formula  space group  case  observed  method  remark  result
BaB<sub>2</sub>HfO<sub>6</sub>  R-3, No. 148  +1% uniaxial strain along [11-20]  -  M05-2X  -  computed band gap 9.73 eV
LaAg<sub>2</sub>InO<sub>4</sub>  P-3m1, No. 164  -  -  DFT-HSE06  -  lowest optical phonon at the zone centre (negative if imaginary) 26.85 cm⁻¹
Cs2CaMgSb2  P-4m2  -  -  DFT-r2SCAN  -  formation energy -0.88 eV per atom
PF<sub>3</sub>  Ama2, No. 40  at 1 GPa  -  HSE06+D3(BJ)  -  computed smallest direct gap 7.421 eV
AgCr2BiBr8  I422  -  -  DFT-HSE06  not the ground state; without LO-TO splitting  highest zone-center phonon 244 cm⁻¹
GaAl<sub>3</sub>N<sub>3</sub>P  Amm2, No. 38  -0.5% uniaxial strain along [010]  -  r2SCANh  -  computed band gap 0.50 eV
GaAl<sub>2</sub>B<sub>2</sub>Sb<sub>5</sub>  R3m, No. 160  -1.5% uniaxial strain along [0001]  -  DFT-PBEsol  -  energy relative to the unstrained cell 2.270 meV/atom; uniaxial stress, positive in tension -1.993 GPa
beta-Bi<sub>2</sub>Ti<sub>4</sub>O<sub>11</sub>  -  -  -  DFT-r2SCAN  -  formation energy -2.75 eV per atom
Hf<sub>2</sub>ZrRh  P4/mmm, No. 123  -1.6% uniaxial strain along [110]  -  PET-MAD-S 1.6 (machine-learned potential)  -  volume 19.8 Å³ per atom
Ba<sub>3</sub>Sc<sub>4</sub>O<sub>9</sub>  R-3, No. 148  -  -  DD-r2SCANH  -  computed band gap 6.02 eV
MoCu2  P6/mmm  -  -  DFT-HSE06  -  bulk modulus 192 GPa
In2Au2Pd  P-3m1  -  -  mBEEF  -  computed band gap 0.00 eV
InTeS  Cmcm, No. 63  at 3 GPa  -  PBEsol+D3(BJ)+SOC  -  computed band gap 0.00 eV
ZrTiV2Si2  P4mm  on the lattice of ZrTiTa2Si2  -  DFT-PBEsol  without LO-TO splitting  highest zone-center phonon 346 cm⁻¹
VNbAs2P2  Cm  -  -  SOGGA  -  formation energy -0.64 eV per atom
ordered Sn<sub>0.8</sub>Ge<sub>0.1</sub>Si<sub>0.1</sub>  I-4, No. 82  -  -  HSE03  -  computed band gap 0.00 eV
rutile SnO2  P42/mnm  -  volume 11.92 Å³/atom (diffraction)  r2SCAN0  -  volume 11.8 Å³ per atom
SrCu<sub>2</sub>GeSi  I4mm, No. 107  on the lattice of SrAg2GeSi  -  r2SCAN+D3(BJ)  -  density of states within about 0.2 eV of the Fermi level 0.352 states/eV per atom
Ag<sub>4</sub>CaAs<sub>2</sub>  R-3m, No. 166  -  -  DFT-PBEsol  -  density of states within about 0.2 eV of the Fermi level 0.124 states/eV per atom; shear modulus (Hill average) 21.87 GPa; Young's modulus (Hill average) 59.75 GPa; elastic constant C11 140.6 GPa; elastic constant C12 75.73 GPa; elastic constant C13 43.42 GPa
Nb<sub>2</sub>Ru  I4/mmm, No. 139  -  -  PET-MAD-S 1.6 (machine-learned potential)  without LO-TO splitting  highest zone-center phonon 252 cm⁻¹
ordered Cd<sub>0.75</sub>Mg<sub>0.25</sub>Se<sub>0.25</sub>Te<sub>0.75</sub>  R3m, No. 160  -  -  vdW-DF2  -  volume 36.6 Å³ per atom
ordered ZrTe<sub>2</sub>Se<sub>0.5</sub>S<sub>0.5</sub>  Pm, No. 6  -  -  r2SCAN+D3(BJ)  -  density 6.165 g/cm³; mean distance to the nearest neighbour 2.690 Å; lattice constant a 5.627 Å; lattice constant b 3.881 Å; lattice constant c 10.07 Å; β of the conventional cell 99.92 °
Sr2Ge  Fm-3m  -1.5% uniaxial strain along [111], other dimensions held  -  MN12-SX  -  computed smallest direct gap 0.827 eV
Sc<sub>2</sub>RuIr  P4/mmm, No. 123  -  -  DFT-PBEsol  -  resistivity times mean free path, ρλ (along c) 9.971 10⁻¹⁶ Ω m²; Poisson's ratio (Hill average) 0.303; longitudinal speed of sound in a polycrystal 5.238 km/s; transverse speed of sound in a polycrystal 2.787 km/s; elastic Debye temperature 367.9 K